Within GGA-PBE, alpha-B6O is found to have a volume of 7.4 Å³/atom. As measured, B6O (R-3m) has a volume of 7.37 Å³/atom (diffraction).

Within PBE0, Co2B [No. 140] is found to have a volume of 8.7 Å³/atom. As measured, it has a volume of 8.85 Å³/atom (diffraction).